compound, symmetry, functional, remark, result, experiment
vacancy-ordered double perovskite Rb2SnBr6, Fm-3m, G0W0 with the Bethe-Salpeter equation (from r2SCAN), -, computed optical gap by G0W0 and the Bethe-Salpeter equation 2.95 eV; energy of the lowest direct exciton by G0W0 and the Bethe-Salpeter equation 2.95 eV; computed binding energy of the exciton that the optical gap counts 0.56 eV, -
Al2Rb2Se3S, P1, G0W0 with the Wannier-Mott model (from r2SCAN), with the Wannier-Mott model standing in for that equation, computed optical gap by G0W0 and the Bethe-Salpeter equation 4.55 eV, -
anhydrous lithium hydroxide (LiOH), P4/nmm, G0W0 with the Bethe-Salpeter equation (from r2SCAN), -, computed optical gap by G0W0 and the Bethe-Salpeter equation 6.91 eV; energy of the lowest direct exciton by G0W0 and the Bethe-Salpeter equation 6.91 eV; computed binding energy of the exciton that the optical gap counts 1.39 eV, -
yttrium trichloride (YCl3), C2/m, G0W0 with the Bethe-Salpeter equation (from r2SCAN), "estimated for the indirect exciton, with the direct one at 6.38 eV", computed optical gap by G0W0 and the Bethe-Salpeter equation 6.29 eV, -
magnesium aluminium hydride (MgAl2H8), P2, G0W0 with the Bethe-Salpeter equation (from r2SCAN), "estimated for the indirect exciton, with the direct one at 5.83 eV", computed optical gap by G0W0 and the Bethe-Salpeter equation 5.72 eV, -
Rb2SiH6, Fm-3m, G0W0 with the Bethe-Salpeter equation (from r2SCAN), "estimated for the indirect exciton, with the direct one at 4.51 eV", computed optical gap by G0W0 and the Bethe-Salpeter equation 4.09 eV, -
lithium aluminum disulfide (LiAlS2), Pna21, G0W0 with the Bethe-Salpeter equation (from r2SCAN), -, computed optical gap by G0W0 and the Bethe-Salpeter equation 5.77 eV; energy of the lowest direct exciton by G0W0 and the Bethe-Salpeter equation 5.78 eV; computed binding energy of the exciton that the optical gap counts 0.56 eV, -
Li2Cl2O6, Pmn21, G0W0 with the Bethe-Salpeter equation (from r2SCAN), "estimated for the indirect exciton, with the direct one at 4.18 eV", computed optical gap by G0W0 and the Bethe-Salpeter equation 4.02 eV, -
lithium metaborate (LiBO2), P41212, G0W0 with the Bethe-Salpeter equation (from r2SCAN), -, computed optical gap by G0W0 and the Bethe-Salpeter equation 10.12 eV; energy of the lowest direct exciton by G0W0 and the Bethe-Salpeter equation 10.12 eV; computed binding energy of the exciton that the optical gap counts 1.08 eV, LiBO2 (P21/c): optical gap 7.56 eV (vacuum-UV transmission cutoff)
simmonsite (AlLiNa2F6), -, G0W0 with the Bethe-Salpeter equation (from r2SCAN), -, computed optical gap by G0W0 and the Bethe-Salpeter equation 11.53 eV; energy of the lowest direct exciton by G0W0 and the Bethe-Salpeter equation 11.53 eV; computed binding energy of the exciton that the optical gap counts 1.80 eV, -
Ca3Cs3H2Cl7, P4/mmm, G0W0 with the Bethe-Salpeter equation (from r2SCAN), -, computed optical gap by G0W0 and the Bethe-Salpeter equation 5.88 eV; energy of the lowest direct exciton by G0W0 and the Bethe-Salpeter equation 5.89 eV; computed binding energy of the exciton that the optical gap counts 1.33 eV, -
Ba2AlTaO6, Fm-3m, G0W0 with the Bethe-Salpeter equation (from r2SCAN), -, computed optical gap by G0W0 and the Bethe-Salpeter equation 4.85 eV; energy of the lowest direct exciton by G0W0 and the Bethe-Salpeter equation 4.85 eV; computed binding energy of the exciton that the optical gap counts 0.85 eV, -
MgSiF6, R-3, G0W0 with the Bethe-Salpeter equation (from r2SCAN), -, computed optical gap by G0W0 and the Bethe-Salpeter equation 11.85 eV; energy of the lowest direct exciton by G0W0 and the Bethe-Salpeter equation 11.85 eV; computed binding energy of the exciton that the optical gap counts 1.84 eV, -
KNbB2O6, R-3, G0W0 with the Bethe-Salpeter equation (from r2SCAN), -, computed optical gap by G0W0 and the Bethe-Salpeter equation 3.94 eV; energy of the lowest direct exciton by G0W0 and the Bethe-Salpeter equation 3.94 eV; computed binding energy of the exciton that the optical gap counts 1.20 eV, -
Ca3P3N7, P2/c, G0W0 with the Bethe-Salpeter equation (from r2SCAN), "estimated for the indirect exciton, with the direct one at 5.05 eV", computed optical gap by G0W0 and the Bethe-Salpeter equation 4.93 eV, -
sodium strontium phosphide NaSrP, P-62m, G0W0 with the Wannier-Mott model (from r2SCAN), with the binding by the Wannier-Mott model, computed optical gap by G0W0 and the Bethe-Salpeter equation 2.43 eV, -
SrCaO2, R-3m, G0W0 with the Bethe-Salpeter equation (from r2SCAN), "estimated for the indirect exciton, with the direct one at 5.61 eV", computed optical gap by G0W0 and the Bethe-Salpeter equation 5.34 eV, -
BeSiO3, Ibca, G0W0 with the Bethe-Salpeter equation (from r2SCAN), -, computed optical gap by G0W0 and the Bethe-Salpeter equation 8.47 eV; energy of the lowest direct exciton by G0W0 and the Bethe-Salpeter equation 8.47 eV; computed binding energy of the exciton that the optical gap counts 0.95 eV, -